DFT results

| formula | symmetry | theory | result | lab value |
|---|---|---|---|---|
| orthorhombic Bi2Cs3Y | Ibam, #72 | r2SCAN+rVV10 | electrons per atom (filled shells, Cs 5p) 6.0; band centre from the valence band top (filled shells, Cs 5p) -9.88 eV; electrons per atom (filled shells, Y 4d) 1.8; electrons per atom (filled shells, Bi 6s) 1.7; band centre from the valence band top (filled shells, Bi 6s) -9.60 eV; electrons per atom (filled shells, Bi 6p) 4.4 | - |
| orthorhombic IrN2Zr4 | Cmcm, #63 | r2SCAN | interband ε2 (3 eV) 11; interband ε2 (5 eV) 10 | - |
| Mg2Rh9Ir | P4/mmm | r2SCAN | resistivity times mean free path along worst axis 14.1 ×10⁻¹⁶ Ω m² | - |
| C15H13F | Cc | r2SCAN+rVV10 | field gradient Vzz (F) 26.7 ×10²¹ V/m²; field gradient's asymmetry (F) 0.22 | - |
| rhombohedral Ac3CeO6 | R-3, #148 | r2SCAN+U | electron density of states mass 0.33 m_e; effective density of conduction states at 300 K 4.7e+18 per cm³; distance to the next conduction band of its spin 1.13 eV; distance to the conduction bottom of the other spin 0.03 eV; hole density of states mass 17 m_e; effective density of valence states at 300 K 1.8e+21 per cm³ | - |
| BaYAl | Cmcm | r2SCAN+rVV10 | energy of formation -0.23 eV/atom | - |
| tetragonal Ca2GaGe4Rh3 | P-4m2, #115 | r2SCAN | reflectance (450 nm) 46 %; reflectance (550 nm) 49 %; reflectance (633 nm) 56 %; reflectance (650 nm) 59 % | - |
| rhombohedral InPY2 | R-3m, #166 | r2SCAN+rVV10 | energy of formation -1.18 eV/atom | - |
| triclinic C18H20CuN6O8 | P-1, #2 | r2SCAN+rVV10 | other spins edge below the valence band top 0.58 eV; other spins edge above the conduction band bottom 1.11 eV | - |
| rhombohedral S8Tl3U3Zr | R-3m, #166 | r2SCAN+rVV10 | net moment 0.60 μB/atom | - |
| tetragonal Au8In | I4/mmm, #139 | r2SCAN | reflectance (450 nm) 48 %; reflectance (550 nm) 61 %; reflectance (633 nm) 86 %; reflectance (650 nm) 88 % | - |
| cubic BaSi6 | Im-3m, #229 | r2SCAN | permittivity at 633 nm (ε1) 7.3; permittivity at 633 nm (ε2) 4.5 | - |
| rhombohedral Au4Ba8Pt | R-3m, #166 | r2SCAN | states at Fermi level with spin-orbit coupling 0.58 per eV per atom | - |
| trigonal Fe8Mo3Ru | P3m1, #156 | r2SCAN | elastic constant (C11) 317 GPa; elastic constant (C12) 123 GPa; elastic constant (C13) 126 GPa; elastic constant (C33) 318 GPa; elastic constant (C44) 79.2 GPa; elastic constant (C14) 0.6 GPa | - |
| rhombohedral Cl2HgPa | R-3m, #166 | r2SCAN+rVV10 | states at Fermi level with spin-orbit coupling 0.49 per eV per atom | - |
| orthorhombic AlMgZr3 | Cmcm, #63 | r2SCAN | states at the Fermi level 0.71 per eV per atom | - |
| Sc6GeSe3S2 | C2/m | r2SCAN | colour CIELAB (L*) 61; colour CIELAB (a*) -5; colour CIELAB (b*) -2; colour CIELAB (C*) 6 | - |
| triclinic Br8H2NpRb | P-1, #2 | r2SCAN+rVV10 | mean Bader charge (Rb) 0.88 e; mean Bader charge (Np) 2.14 e; mean Bader charge (H) 0.19 e; mean Bader charge (Br) -0.42 e | - |
| trigonal I6MnRbSb | P312, #149 | HSE06 | theoretical least direct gap 3.07 eV; theoretical band gap with spin-orbit coupling 2.69 eV | - |
| monoclinic Cu4Gd4Rb2S9 | C2/m, #12 | r2SCAN shifted to the HSE06 gap | refractive index at long wavelengths 2.50; electronic permittivity 6.24; refractive index at 589 nm 2.72; birefringence at long wavelengths 0.116; birefringence at 589 nm 0.170; onset of direct absorption at 1 per μm 2.64 eV | - |
| rhombohedral AgBPd2 | R3m, #160 | r2SCAN | theoretical band gap 0.00 eV | - |
| trigonal Ga2H2Sr | P-3m1, #164 | r2SCAN | volume 15.7 Å³/atom | volume = 15.71 Å³/atom (diffraction) |
| La2Pd3P | Fmmm | r2SCAN | interband ε2 (0.5 eV) 40; interband ε2 (0.75 eV) 29; interband ε2 (1 eV) 26; interband ε2 (1.25 eV) 26; interband ε2 (1.5 eV) 22; interband ε2 (2 eV) 16 | - |
| orthorhombic AuLaPdRh | Pmmm, #47 | r2SCAN | interband ε2 (3 eV) 18; interband ε2 (5 eV) 9.1 | - |